Computed values

As measured, Ba3Lu4O9 (R3) has a band gap of 5.64 eV (powder, diffuse reflectance). Calculations on barium lutetium oxide (Ba₃Lu₄O₉) (R32) with DSH yield a calculated band-gap energy of 6.03 eV.

Calculations on lead tin zinc telluride (Pb₂Sn₂ZnTe₅) (P3m1) with r2SCAN+SOC yield a calculated minimum direct band gap of 0.451 eV.

When Ta (Im-3m) is measured, the volume is 18.01 Å³/atom (diffraction). Calculations on elemental tantalum (Im-3m) with r2SCAN+SOC yield an atomic volume of 18.1 Å³/atom.

Calculations on intermetallic MgHfRhGa (F-43m) with hybrid DFT (HSE06) (remark: without LO-TO splitting) yield a highest phonon wavenumber at q = 0 (without LO–TO splitting) of 275 1/cm.